crystal; symmetry; system; theory; remark; result; measured
MgZnO2; R-3m; (0001) biaxial strain, ε = -1%; CHGNet 0.3.0 (machine-learned potential); -; "energy relative to the unstrained structure 1.780 meV atom⁻¹; average of the two in-plane principal stresses (tension taken as positive) -2.880 GPa"; -
lithium gallate (LiGaO2); P63/mmc; -; PBE+D3(BJ); -; average volume per atom 11 Å^3/atom; LiGaO2 (Pna21): volume = 10.75 Å³/atom (diffraction)
Lu2Bi2AsCl; P3m1; under an applied pressure of 1 GPa; r2SCAN+D3(BJ); -; average volume per atom 27 Å^3/atom; -
Ta3VO10; Pm; (001) biaxial strain, ε = +3%; DFT-PBEsol; doubtful; CBM effective mass 3.64 m0; -
Ta2Zr3CN4; I4/mmm; -; DFT-PBE; -; DOS within ~0.2 eV of E_F 0.307 states/eV per atom; -
Li2BiAsF12; P-1; -; DFT-PBE; -; "wavenumber of the lowest-lying optical phonon at the Brillouin zone centre (negative if imaginary) 46.23 1/cm; mean electronic dielectric constant ε_∞ 2.148"; -
SnGe3Br8; P-6m2; -; rev-vdW-DF2; -; average volume per atom 33 Å^3/atom; -
InGaAl2S6; R3; -; DFT-PBE; -; harmonic average of the effective mass of holes over crystal directions 0.649 m0; -
rock-salt HfC; Fm-3m; -; optB88-vdW; -; "ν_VRH 0.190; isotropic aggregate V_P 6.240 km/s; speed of sound (shear waves, polycrystal) 3.859 km/s; Debye temperature from elastic wave velocities 545.9 K"; Poisson's ratio = 0.166 (ceramic), Debye temperature = 552 K (NaCl type, from elastic constants)
Ba2ZrTiO6; Amm2; (001) biaxial strain, ε = -3%; DFT-PBEsol; -; theoretical E_g (direct) 2.964 eV; -
NiAs-type molybdenum mononitride; -; -; DFT-PBEsol; -; "DOS within ~0.2 eV of E_F 0.465 states/eV per atom; mean Fermi velocity ⟨v_F⟩ 7.106 10⁵ m/s"; -
Na3BrI2; P-3m1; (0001) biaxial strain, ε = +1%; DFT-PBE; -; average volume per atom 32 Å^3/atom; -